Na3Nd(BO3)2 (P21/c): calculated and measured properties

Density
- calculated, DFT-r2SCAN: 3.74 g/cm³
- experiment: 3.7 g/cm³ (monoclinic, single crystal)

Volume
- calculated, DFT-r2SCAN: 12.25 Å³/atom
- experiment: 12.44 Å³/atom (diffraction)